At the rSCAN level, orthorhombic Hf3N2O3 [Cmcm, no. 63] (at 8 GPa) shows a hole mass (harmonic mean over directions) of 1.012 m_e. According to DFT-PBEsol, orthorhombic lead zirconium oxide [Pnma, no. 62] has a formation energy of -2.57 eV/atom. At the DFT-PBE level, Tm2Ni12As7 [P-6] shows a formation energy of -0.52 eV/atom. According to DFT (r2SCAN), wurtzite GaAs [P63mc] has a volume of 22.9 Å³/atom. Experimentally, GaAs (F-43m) has a volume of 22.59 Å³/atom (diffraction). According to GLLB-SC, monoclinic In2Al2S3Se [Pm, no. 6] (+1.5% (010) biaxial strain) has a theoretical smallest direct gap of 3.051 eV. At the PET-OMAD-S (machine-learned potential) level, CuPt-ordered In2PAs shows a volume of 26.8 Å³/atom. At the PET-OMat-S (machine-learned potential) level, trigonal Hf3CN2 [P-3m1, no. 164] (+2% [0001] uniaxial strain, lateral dimensions fixed) shows an energy relative to the unstrained cell of 6.034 meV/atom and a uniaxial stress, positive in tension of 7.996 GPa. According to SevenNet-l3i5 (machine-learned potential), Ag3SbO3 [I-43m] has a volume of 16.3 Å³/atom. According to PET-MAD-S 1.6 (machine-learned potential), rhombohedral PbSi4C5 [R3m, no. 160] has a lowest optical phonon at the zone centre (negative if imaginary) of 81.90 cm⁻¹. At the HSEsol level, a two-dimensional (2D) nanosheet of bismuth trisulfide (with the lattice vectors of Bi2Se3) shows a theoretical band gap of 1.36 eV. At the DFT-PBEsol level, monoclinic ZrTiGeSi3 [C2, no. 5] (-3% biaxial strain in (001), no Poisson relaxation) shows a theoretical band gap of 0.00 eV. At the RPBE level, AlGaN2 [P3m1] (at 3 GPa) shows a volume of 11.2 Å³/atom. At the DFT-PBE level, tetragonal Cs2ZrF4Br2 [P4/mmm, no. 123] (+2% [001] uniaxial strain, lateral dimensions fixed) shows a mean distance to the nearest neighbour of 2.630 Å, a shortest distance from Zr to its first shell of neighbours of 1.983 Å and a longest distance from Zr to its first shell of neighbours of 1.983 Å. According to PW91, a two-dimensional (2D) nanosheet of Nb2Mo2S5Se3 has a density of states within about 0.2 eV of the Fermi level of 0.556 states/eV per atom. According to SevenNet-0 (machine-learned potential), orthorhombic Fe2MnNi5 [Pmmm, no. 47] has a shear modulus (Hill average) of 50.78 GPa, a Young's modulus (Hill average) of 136.2 GPa, a Poisson's ratio (Hill average) of 0.341, a longitudinal speed of sound in a polycrystal of 4.976 km/s, a transverse speed of sound in a polycrystal of 2.442 km/s and an elastic Debye temperature of 364.7 K. According to DFT-PBE, α-HGaO2 [Pnma] has an electron effective mass of 0.30 m_e. According to HSE06@PBE, monoclinic CdZn3S3Se [Pm, no. 6] (+1.5% (001) biaxial strain) has a theoretical smallest direct gap of 2.619 eV. At the DFT-PBE level, orthorhombic Ga7P6As [Imm2, no. 44] shows a lattice constant a of 3.918 Å, a lattice constant b of 27.41 Å, a lattice constant c of 5.534 Å, a density of 4.184 g/cm³, a mean distance to the nearest neighbour of 2.389 Å and a shortest distance from Ga to its first shell of neighbours of 2.379 Å. At the rigid-ion Morse (force field) level, monoclinic BaCaZr2O6 [Pm, no. 6] shows a volume of 14.5 Å³/atom. At the DFT-PBE level, orthorhombic Ba3ZrTi2O9 [Cmm2, no. 35] (remark: doubtful: it includes the strain energy of another functional's geometry) shows a formation energy of -3.14 eV/atom. According to DFT (r2SCAN), Tl2SrPbI6 [C2/m] (-4.5% biaxial strain in the (001) plane) has a hole mass (harmonic mean over directions) of 0.590 m_e, an energy relative to the unstrained cell of 17.89 meV/atom and a mean in-plane stress, positive in tension of -1.573 GPa. At the revTPSS level, Co2PdNiGe4 [Pm] shows a density of states within about 0.2 eV of the Fermi level of 0.306 states/eV per atom. According to PET-MAD-S 1.6 (machine-learned potential), monoclinic In2Ga3AlAs6 [Cm, no. 8] has a formation energy of -0.42 eV/atom. At the DFT-PBE level, orthorhombic Ni3Cu3Sn2 [Pmm2, no. 25] shows a volume of 13.7 Å³/atom. According to DFT (r2SCAN), tetragonal Sn3Si [P-4m2, no. 115] has a formation energy of 0.11 eV/atom. At the RPBE level, cubic gallium(III) phosphide [Pa-3, no. 205] shows a theoretical band gap of 0.19 eV. In experiments on GaP (phase not stated), the band gap is 2.25 eV (300 K, thermal band gap). According to DFT (LDA), tetragonal CuSnO2 [P4mm, no. 99] (remark: doubtful: it relaxed to a cell whose proportions differ from the given one's by over 8%) has a formation energy of -1.02 eV/atom. At the PET-OMAD-S (machine-learned potential) level, trigonal In2AlSbAs2 [P3m1, no. 156] shows a bulk modulus of 51 GPa. According to DFT (r2SCAN), Li2BiSbO6 [R3] has an electron effective mass of 0.50 m_e. According to MACE-MPA-0 (machine-learned potential), Mn2IrPd [C2/m] has a bulk modulus of 119 GPa. At the DFT-PBEsol level, monoclinic LaVMo2 [P2/m, no. 10] shows a volume of 19.0 Å³/atom. At the DFT-PBEsol level, tetragonal Cd2SeTe [P-4m2, no. 115] (-2.4% (001) biaxial strain) shows a theoretical smallest direct gap of 0.342 eV.